Simulation summary

LDA predicts that NiLa2P2Se (space group P-6m2, no. 187) (remark: doubtful: it includes the strain energy of another functional's geometry) has a ΔEf of -0.6 eV atom⁻¹.
MACE-MPA-0 (machine-learned potential) predicts that Mg3Zn2O5 (space group Immm) has a ΔEf of -2.3 eV atom⁻¹.
PBE+U gives BaAgCrF6 (space group P-31c) a ΔEf of -3.1 eV atom⁻¹.
PBE+D3 gives AgNa2TlO2 (space group I4mm, no. 107) a ΔEf of -0.9 eV atom⁻¹.
PBE gives ordered Mg0.5Zn0.5Te (space group Cmmm, no. 65) a ΔEf of -0.6 eV atom⁻¹.
PET-MAD-S 1.6 (machine-learned potential) predicts that Y3GeF5 (space group P-62m, no. 189) has a ΔEf of -3.3 eV atom⁻¹.
PBE predicts that Tl2CO (space group P3m1, no. 156) has a ΔEf of 0.6 eV atom⁻¹.
LDA predicts that NiPd2PtSi4 (space group Pm, no. 6) has a ΔEf of -0.6 eV atom⁻¹.
SevenNet-0 (machine-learned potential) gives In2CO (space group P3m1, no. 156) a ΔEf of -0.1 eV atom⁻¹.
LDA predicts that NaSbP2 (space group Fd-3m, no. 227) has a ΔEf of 1.0 eV atom⁻¹.
PBEsol predicts that HfWCTi (space group R3m) has a ΔEf of -0.2 eV atom⁻¹.
PBEsol predicts that zirconium mononitride (ZrN) (space group P-6m2, no. 187) has a ΔEf of -1.6 eV atom⁻¹. Measurements on ZrN (Fm-3m) find a formation enthalpy of -365.3 kJ/mol (298.15 K).
WC gives Ni2Pd2GeSi3 (space group Pm, no. 6) (remark: doubtful: it includes the strain energy of another functional's geometry) a ΔEf of -0.5 eV atom⁻¹.
PET-MAD-S 1.6 (machine-learned potential) gives Na3Li2F5 (space group R-3m) a ΔEf of -3.0 eV atom⁻¹.
PBEsol gives Al3Zr3C5 (space group P6_3/mmc, no. 194) a ΔEf of -0.6 eV atom⁻¹.
LDA gives SnHg4SeTe4 (space group R3m, no. 160) a ΔEf of -0.2 eV atom⁻¹.
PBEsol predicts that Co2P (space group Fm-3m) has a ΔEf of -0.7 eV atom⁻¹. In experiments on Co2P (Pnma), the formation enthalpy is -46.9 kcal/mol, or -0.678 eV/atom (298 K).
PBE predicts that PtFeB2 (space group Imma, no. 74) (remark: doubtful: it includes the strain energy of another functional's geometry) has a ΔEf of -0.1 eV atom⁻¹.
PBEsol predicts that Ge3N2O3 (space group Cmc2_1, no. 36) has a ΔEf of -0.9 eV atom⁻¹.
PBE predicts that Li2SnWTe6 (space group R3) has a ΔEf of -0.2 eV atom⁻¹.
r2SCAN predicts that ZnHgCd3Se5 (space group Cm, no. 8) (Cm atomic arrangement with 67% mixed pairs) has a ΔEf of -0.7 eV atom⁻¹.
PBE+D3(BJ) predicts that MgAlSe2I (space group P2/m) has a ΔEf of -0.8 eV atom⁻¹.
PBEsol gives Ta2NbC3 (space group P-3m1, no. 164) a ΔEf of -0.7 eV atom⁻¹.
MACE-MPA-0 (machine-learned potential) gives Ag6SbAsO8 (space group P23, no. 195) a ΔEf of -0.7 eV atom⁻¹.
optB88-vdW predicts that Al3FeY2 (space group R-3m, no. 166) (remark: doubtful: it includes the strain energy of another functional's geometry) has a ΔEf of -0.4 eV atom⁻¹.
PBE+D4 gives B1 indium(III) nitride (remark: doubtful: it includes the strain energy of another functional's geometry) a ΔEf of 0.1 eV atom⁻¹. Experiment gives InN (P63mc) a formation enthalpy of -4.8 kcal/mol, or -0.104 eV/atom (298 K).
PBEsol gives copper antimony diselenide (CuSbSe2) (space group R-3m, no. 166) a ΔEf of -0.1 eV atom⁻¹. Experiment gives CuSbSe2 (Pnma) a formation enthalpy of -98.49 kJ/mol (powder, 298 K, EMF).
r2SCAN predicts that In3P2As (space group P3m1, no. 156) (remark: doubtful: it includes the strain energy of another functional's geometry) has a ΔEf of -0.4 eV atom⁻¹.
LDA gives NbNa3O8 (space group I-42m, no. 121) (remark: doubtful: it includes the strain energy of another functional's geometry) a ΔEf of -1.6 eV atom⁻¹.
PBE predicts that LiAuCl2 (space group P3m1) has a ΔEf of -0.9 eV atom⁻¹.
PBEsol+D3(BJ) predicts that Cd3SiO5 (space group P4/nmm) (remark: doubtful: it includes the strain energy of another functional's geometry) has a ΔEf of -1.7 eV atom⁻¹.
PBE predicts that AlIn2As3 (space group Cc, no. 9) has a ΔEf of -0.3 eV atom⁻¹.